Cs2ZnGe3Se8 in P212121, orthorhombic
functional: revTPSS
volume: 32.5 A^3/atom
expt.: volume = 30.14 Å³/atom (293 K, diffraction)

AgTe in Pnma
functional: DFT-HSE06
volume: 26.9 A^3/atom
expt.: volume = 25.74 Å³/atom (diffraction)

YCl3 in C2/m, monoclinic
functional: r²SCAN+D3
volume: 30.3 A^3/atom
expt.: volume = 31.05 Å³/atom (diffraction)

KAg2PS4 in I-42m
functional: rVV10
volume: 23.0 A^3/atom
expt.: volume = 22.56 Å³/atom (diffraction)

TaPt3 in P21/m, monoclinic
functional: vdW-DF-cx
volume: 15.4 A^3/atom
expt.: volume = 15.35 Å³/atom (diffraction)

CsSCN in Pnma
functional: optB88-vdW
volume: 25.7 A^3/atom
expt.: volume = 26.31 Å³/atom (diffraction)

YAg2 in I4/mmm
functional: HSE06+D3
volume: 20.2 A^3/atom

Heusler Rh2MnGe in Fm-3m
functional: LAK
volume: 14.4 A^3/atom

Cu4O3 in I41/amd
functional: optB88-vdW
volume: 12.2 A^3/atom
expt.: volume = 12.09 Å³/atom (diffraction)

Ba2V4Te3O18 in C2/c
functional: optB88-vdW
volume: 15.1 A^3/atom
expt.: volume = 15.09 Å³/atom (293 K, diffraction)

cubic V3Si
functional: HSEsol
volume: 12.3 A^3/atom
expt.: volume = 13.30 Å³/atom (diffraction)

chalcocyanite (CuSO4)
functional: optB88-vdW
volume: 11.6 A^3/atom
expt.: volume = 11.27 Å³/atom (100 K, diffraction)

xenotime ErPO4
functional: rev-vdW-DF2
volume: 11.7 A^3/atom
expt.: volume = 11.73 Å³/atom (diffraction)

Hf3Si2 in P4/mbm, tetragonal
functional: PBE+D3
volume: 17.6 A^3/atom

Heusler Ni2TiGa
functional: MACE-MPA-0 (a learned potential that was trained on PBE), at its own relaxed structure and not DFT's
volume: 12.7 A^3/atom
expt.: volume = 12.71 Å³/atom (diffraction)

Ba3P3O10Cl in Pca21, orthorhombic
functional: r²SCAN0
volume: 16.5 A^3/atom
expt.: volume = 16.64 Å³/atom (293 K, diffraction)

VCl3 in R-3
functional: PBE+U
volume: 28.5 A^3/atom
expt.: volume = 22.62 Å³/atom (diffraction)

D022 TiAl3 in I4/mmm, tetragonal
functional: AM05
volume: 15.6 A^3/atom

K2AgVS4 in Fddd, orthorhombic
functional: optB86b-vdW
volume: 25.2 A^3/atom
expt.: volume = 26.18 Å³/atom (diffraction)

Tl2TeI6 in P21/c, monoclinic
functional: r²SCAN+D3
volume: 40.7 A^3/atom
expt.: volume = 40.12 Å³/atom (diffraction)

rock-salt PbTe in Fm-3m
functional: optB88-vdW
volume: 35.2 A^3/atom
expt.: volume = 33.36 Å³/atom (120 K, diffraction)

Pb2NbO2(SeO3)2Cl in P21, monoclinic
functional: DFT-HSE06
volume: 17.3 A^3/atom
expt.: volume = 16.40 Å³/atom (293 K, diffraction)

CoPS3 in C2/m, monoclinic
functional: AM05
remark: it relaxed far from the starting structure
volume: 26.9 A^3/atom

pyrite-type SiP2 in Pa-3, cubic
functional: PBE+D3
volume: 15.2 A^3/atom
expt.: volume = 15.36 Å³/atom (diffraction)

cubic TaC
functional: DFT-PBEsol
volume: 10.9 A^3/atom
expt.: volume = 11.04 Å³/atom (diffraction)

chernovite-(Y) (YAsO4)
functional: optB86b-vdW
volume: 13.2 A^3/atom
expt.: volume = 12.40 Å³/atom (diffraction)

SiI4 in Pa-3, cubic
functional: DFT-PBEsol
volume: 42.3 A^3/atom
expt.: volume = 42.98 Å³/atom (diffraction)

orthorhombic KCN in Pmmn, orthorhombic
functional: rev-vdW-DF2
volume: 22.2 A^3/atom

Li2Pt3B in P4332, cubic
functional: optB86b-vdW
volume: 13.1 A^3/atom
expt.: volume = 12.84 Å³/atom (diffraction)

CsAg5Te3 in P42/mnm
functional: revPBE
volume: 30.3 A^3/atom
expt.: volume = 27.51 Å³/atom (diffraction)

CaB4O7 in P21/c, monoclinic
functional: vdW-DF3-opt2
volume: 9.8 A^3/atom

vacancy-ordered double perovskite Cs2SnI6
functional: AM05
volume: 47.2 A^3/atom
expt.: volume = 43.67 Å³/atom (293 K, diffraction)